4H-Ge [P6_3/mmc] / LDA / Hill shear modulus 45.67 GPa / Young's modulus (Voigt–Reuss–Hill average) 111.8 GPa / C11 134.3 GPa / C12 37.31 GPa / C13 30.94 GPa / C33 140.9 GPa [observed: Ge (Fd-3m): shear modulus 56.46 GPa, Young's modulus 132 GPa]
LaNbO4 [I41/a], at 6 GPa / PBE (remark: without LO-TO splitting) / highest Γ-point phonon frequency 795 cm-1 [observed: LaNbO4 (C2/c): highest zone-centre phonon 803 cm⁻¹ (at room temperature, by Raman spectroscopy, on a polycrystal)]
Be12Co [I4/mmm], -0.5% biaxial strain in the (001) plane / PBEsol / lattice parameter a 7.092 Å / cell parameter along the c axis 4.073 Å / mass per unit volume 2.708 g cm⁻³ / mean NN distance 2.111 Å / shortest Be nearest-neighbour distance 2.036 Å / largest Be–ligand distance in the first coordination shell 2.567 Å [observed: unstrained Be12Co (I4/mmm): density 2.493 g/cm³ (X-ray density); unstrained Be12Co (ThMn12 type, I4/mmm): a = 7.237, c = 4.249 Å]
BaSrMgO3 [Imm2] / CHGNet 0.3.0 (machine-learned potential) / volume per atom 16.9 Å³ per atom